magnesium aluminium oxide spinel (space group Fd3̄m, no. 227) was studied in DFT (r2SCAN), where its density equals 3.58 g/cm³, its energy above competing phases equals -41 meV/atom and its cohesive energy equals 6.15 eV/atom. Experimentally, it has a density of 3.58 g/cm³ (spinel, transparent ceramic) and a cohesive energy of 6.101 eV per atom.
HfO2: the (−111) surface of monoclinic HfO2 with 1 C, 1 O and 2 H added, structure b03721 was studied in PBEsol, where its energy from the start equals -0.52 eV.
the rubidium sodium lithium antimonide RbNaLi₄Sb₂ (space group R3̄m, no. 166) was studied in hybrid DFT (HSE06), where its calculated band gap equals 1.21 eV.
Within DFT (r2SCAN), the europium copper oxide EuCuO₂ (space group R3̄m, no. 166) (remark: the magnetic order is undecided) is found to have a largest atomic moment of 6.06 μB, a magnetisation of 1.07 T, a size of the spin polarisation at Fermi level of 100 % and a lead of parallel spins over the best other order of 2 meV per magnetic atom.
Within DFT-PBEsol, Ca3Mg4Si4 (space group Immm) is found to have a calculated band gap of 0.00 eV.
The (100) surface of defect chalcopyrite ZnGa2S4 (space group I-4) was studied in HSE06, with the vacuum from r²SCAN+rVV10, where its ionisation energy by HSE06 equals 7.76 eV and its electron affinity by HSE06 at the most stable face equals 4.08 eV.
Within r²SCAN+rVV10, AcPtSn (space group Pnma) is found to have a volume of 25.5 Å³/atom.
Within r²SCAN+rVV10, the thallium samarium indium selenide Tl₇Sm₆InSe₁₄ (space group R3̄, no. 148) is found to have a density of 7.17 g/cm³ and an energy above competing phases of 17 meV/atom.
The (021) surface plane of yttrium osmium rhodium boride YOs₂RhB₂ (space group Cmmm, no. 65) was studied in DFT (r2SCAN), where its surface energy equals 2.36 J/m2.
Within RPBE, the (001) surface plane of Ta-Ni-Sn compound TaNi₆Sn (space group P4/mmm, no. 123) is found to have an adsorption energy of Cl by RPBE of -1.52 eV, an adsorption energy of OH by RPBE of -0.23 eV and an adsorption energy of Cl less that of OH by RPBE of -1.29 eV.
alpha-trilithium hexahydroaluminate was studied in PET-MAD corrected by r²SCAN, by classical dynamics (remark: an upper limit), where its log10 of H's tracer diffusion coefficient (or its upper limit) at 600 K with 2% of its sites empty, in dynamics under a potential corrected by DFT equals -7.74 cm²/s and its log ionic conductivity of H (or its upper limit) at 600 K with 2% of its sites empty equals -2.46 log₁₀ of S/cm.
Within r²SCAN+rVV10, γ-germanium(II) selenide is found to have a volume of 23.7 Å³/atom. When GeSe (Pnma) is measured, the volume is 22.91 Å³/atom (diffraction).